DFT (LDA) run on ZrSSe (C2/m, #12), free-standing 2D crystal, 1 layer thick finished: harmonic average of the effective mass of holes over crystal directions = 0.201 m0
DFT (r2SCAN) run on lutetium indium tantalum oxide LuInTa2O8 (P2, #3) finished: calculated bandgap = 4.20 eV
DFT (PBEsol) run on intermetallic AuIn4 (C2/m, #12), (100) facet, slab thickness = 6.0 Å finished: γ_surf = 0.52 J/m^2
DFT (PBE) run on Ga2In3PAs4 (Imm2, #44), (100) facet, slab thickness = 6.3 Å finished: calculated minimum vertical band gap = 0.779 eV
optB88-vdW run on AlInNSb (P3m1, #156) finished: DOS within ~0.2 eV of EF = 0.225 states/eV per atom
DFT (PBEsol) run on nickel gallium antimonide Ni2GaSb (Pmn21, #31), (100) facet, slab thickness = 3.6 Å finished: mean nearest-neighbour distance = 2.388 angstrom, z_max − z_min of the slab's atomic positions = 2.979 angstrom, min. internuclear distance = 2.353 angstrom
PBE+D3(BJ) run on cubic InP (F-43m, #216), (110) facet, slab thickness = 12.6 Å finished: ionization potential = 5.29 eV; vs lab value: ionisation energy = 5.85 eV ((110) face, photoemission)
DFT (PBEsol) run on NbSSe (P-3m1, #164), W-for-Nb substitution, 1-in-8 replacement (remark: doubtful) finished: DOS within ~0.4 eV of EF = 0.631 states/eV per atom
DFT (PBEsol) run on trigonal ZrLi2F6, neutral missing Li atom, periodic cell with 27 atoms finished: average outward displacement of the defect's nearest neighbors = 0.121 angstrom, maximum host-atom displacement = 0.141 angstrom
DFT (PBEsol) run on Fe2CoNiB2 (Fmm2), (110) surface, 5.3 Å film finished: γ_surf = 2.87 J/m^2
HSEsol run on GeTe, (10-10) surface slab, thickness of about 7 Å, with substitution of the outermost Te by Se (remark: doubtful: the step to a band edge, which was taken from another method's bands, may not hold here) finished: work function Φ = 4.76 eV
r²SCAN+rVV10 run on ordered Sc0.5Al0.5N (Pna21, #33), neutral missing N atom (site 1 of 2), periodic cell with 32 atoms finished: total magnetization of the cell = 1 μ_B, maximum local spin moment = 0.120 μ_B